Computed values

1. sodium rhodium selenide NaRhSe₂ (space group No. 166): LDA volume 19.4 Å³/atom
2. Ni-Al compound NiAl₂ (space group No. 225): r2SCAN volume 14.9 Å³/atom
3. calcium rhenium fluoride CaReF₆ (space group No. 148): PBEsol volume 18.1 Å³/atom
4. AlB2-type chromium diboride (space group No. 191), (11-20) in-plane biaxial strain of +0.75%: SOGGA volume 7.4 Å³/atom; vs measured: unstrained CrB2 (P6/mmm): volume = 7.82 Å³/atom (diffraction)
5. CdPbTe2 (space group R-3m): PET-OMAD-S (machine-learned potential) volume 29.9 Å³/atom
6. zirconium molybdenum nitride ZrMoN (space group No. 129): SCAN volume 13.4 Å³/atom
7. tin lead silicide Sn₃PbSi (space group No. 160): HSE06 volume 32.9 Å³/atom
8. Ga₂PSb (space group No. 160), uniaxial [0001] strain of +1.2%: PET-MAD-S 1.6 (machine-learned potential) volume 24.6 Å³/atom